Computed values

[PBEsol+D3] ICl₃ (P-1): cell volume per atom = 26 Å³/atom [expt.: volume 30.47 Å³/atom (diffraction)]
[r2SCAN] AgRuGa (Pmmm): cell volume per atom = 18 Å³/atom
[r²SCAN+rVV10] BaPbF₄ (P4/mmm): cell volume per atom = 18 Å³/atom
[LDA] Mo₂Ru₄AgAl (R-3m): cell volume per atom = 14 Å³/atom
[SevenNet-0 (machine-learned potential)] CsAuMgTe2 (Cmme): cell volume per atom = 39 Å³/atom
[LDA] CaCo₂Si₂ (I4/mmm): cell volume per atom = 14 Å³/atom
[PET-OMat-S (machine-learned potential)] AlSn₃C₃N (Pm): cell volume per atom = 15 Å³/atom
[r2SCAN] La₂O₃ (P-3m1), under an applied pressure of 8 GPa: cell volume per atom = 15 Å³/atom [expt.: La2O3 (Ia-3) at ambient pressure: volume 18.62 Å³/atom (diffraction)]
[r2SCAN] Li₃Hf₂ZrSe₆ (P-31m): cell volume per atom = 20 Å³/atom
[PBEsol] YVN₂ (R-3m): cell volume per atom = 11 Å³/atom
[vdW-DF2] ordered Sn₁.₅Si₀.₅Pb₃ (R3m): cell volume per atom = 43 Å³/atom
[r2SCAN] Ti4PtLi (P4/mmm): cell volume per atom = 17 Å³/atom
[MACE-MPA-0 (machine-learned potential)] LuYInGa (P4mm) (remark: doubtful: it relaxed to a cell whose proportions differ from the given one's by over 8%): cell volume per atom = 24 Å³/atom
[PET-MAD-S 1.6 (machine-learned potential)] Y₃LiCu₂ (P4/mmm): cell volume per atom = 22 Å³/atom
[r2SCAN] SiSn (P-6m2), at 1.5 GPa: cell volume per atom = 27 Å³/atom
[LDA] KNaGe₂H₆ (Pm): cell volume per atom = 13 Å³/atom
[LDA] Ti₂PtPd (Cmmm): cell volume per atom = 15 Å³/atom
[r2SCAN] Ba2GaAl (R3m), +3% biaxial strain in the (0001) plane: cell volume per atom = 43 Å³/atom
[r²SCAN+D3(BJ)] Y4AlGaSi4 (C2/m): cell volume per atom = 20 Å³/atom
[optB88-vdW] rhombohedral BaBiO₃: cell volume per atom = 17 Å³/atom [expt.: volume 16.52 Å³/atom (diffraction)]
[LDA] α-cristobalite GeO2 (P41212): cell volume per atom = 14 Å³/atom [expt.: GeO2 (P42/mnm): volume 9.21 Å³/atom (diffraction)]
[PBEsol] Fe₂AlSi (P4/mmm): cell volume per atom = 11 Å³/atom
[r²SCAN+SOC] Ba₅N₂S₂ (C2/m): cell volume per atom = 30 Å³/atom
[PET-OMAD-S (machine-learned potential)] Ti₂GaGe₃ (Amm2), (001)-plane biaxial strain: +0.8%: cell volume per atom = 16 Å³/atom